DFT results

Formula, Symmetry, Case, Theory, Remark, Result, observed
trigonal LaZrBiO6, P312, -, r2SCAN+D3(BJ)-ATM, -, static dielectric constant 19.8, -
TlSe-type In0.5Ga0.5Te, -, -, SCAN, doubtful: the gap is so narrow that the bands may be crossed or inverted, calculated smallest direct gap 0.066 eV, -
HfTi3Al2, P-3m1, -, MACE-MPA-0 (machine-learned potential), -, bulk modulus 137 GPa, -
A7 elemental antimony, -, "+1% (11-20) biaxial strain, out-of-plane dimension fixed", SevenNet-l3i5 (machine-learned potential), without LO-TO splitting, highest zone-center phonon 152 cm-1, "unstrained Sb (A7 (Sb-I), R-3m): highest zone-centre phonon = 149.8 cm⁻¹ (300 K, Raman spectroscopy)"
orthorhombic ordered W0.5Mo0.5Rh, Pmm2, -, MACE-MPA-0 (machine-learned potential), -, shear modulus (Hill average) 134.5 GPa; Young's modulus (Hill average) 351.4 GPa; Poisson's ratio (Hill average) 0.306; longitudinal speed of sound in a polycrystal 5.955 km/s; transverse speed of sound in a polycrystal 3.146 km/s; elastic Debye temperature 426.1 K, -
TiTa3Si2, Fmm2, -, PBEsol, -, volume 15.6 Å³/atom, -
monoclinic CsMgAs, C2/m, -, HSE06, -, calculated smallest direct gap 1.222 eV, -
Ag3Al5, P-6m2, -, r²SCAN, -, resistivity at 300 K 10.8 μΩ cm, -
tetragonal strontium sulphate, I41/amd, -, r²SCAN, -, volume 14.0 Å³/atom, SrSO4 (Pnma): volume = 12.83 Å³/atom (diffraction)
HfTiGe2O8, I-4, -, PET-OMat-S (machine-learned potential), -, volume 10.2 Å³/atom, -
Sr2TiGeO6, Fm-3m, -, PBEsol, -, formation energy -2.82 eV/atom, -
BeO, I4/m, +1.5% biaxial strain in the (001) plane, r²SCAN, -, calculated band gap 6.96 eV, "unstrained BeO (wurtzite, P63mc): band gap = 10.6 eV"
Hf4FeNi, P4/mmm, -, PBEsol, -, formation energy -0.22 eV/atom, -
Al2B2NAs3, Cm, -, PBEsol, -, formation energy -0.11 eV/atom, -
rhombohedral BaAlBSnO6, R3, -, PBEsol, -, electron effective mass 0.50 m_e, -
monoclinic ordered Sn0.5Ge0.5S0.5Te0.5, Pm, -, PBEsol, -, lattice constant a 4.556 Å; lattice constant b 4.065 Å; lattice constant c 5.847 Å; density 5.388 g/cm³; mean distance to the nearest neighbour 2.674 Å; β of the conventional cell 92.77 °, -
Cd2Zn3SSe4, R3m, -, PET-OMat-S+D3(BJ) (machine-learned potential), -, formation energy -0.63 eV/atom, -
HfAuZn, P-6m2, -, PBEsol, -, bulk modulus 144 GPa, -
titanium(III) nitride, -, "+2.4% (111) biaxial strain, out-of-plane dimension fixed", MEAM (force field), -, "energy relative to the unstrained cell 20.72 meV/atom; mean in-plane stress, positive in tension 13.66 GPa", -
orthorhombic Rb2NaAgTiS4, C222, -, DD-r2SCANH, -, calculated band gap 3.87 eV, -
orthorhombic SrAgIn, Imm2, "(001) biaxial strain, ε = -0.75%", PET-OMAD-S (machine-learned potential), without LO-TO splitting, highest zone-center phonon 141 cm-1, -
tetragonal Ir3NiSi2, P-4m2, -, PET-OMat-S (machine-learned potential), -, volume 14.5 Å³/atom, -
monoclinic Ba2YK5S6, C2/m, -, WC, doubtful: it includes the strain energy of another functional's geometry, formation energy -1.44 eV/atom, -
orthorhombic CsKPdCl4, Pmmm, "(001) biaxial strain, ε = +1.5%", LDA, -, volume 29.8 Å³/atom, -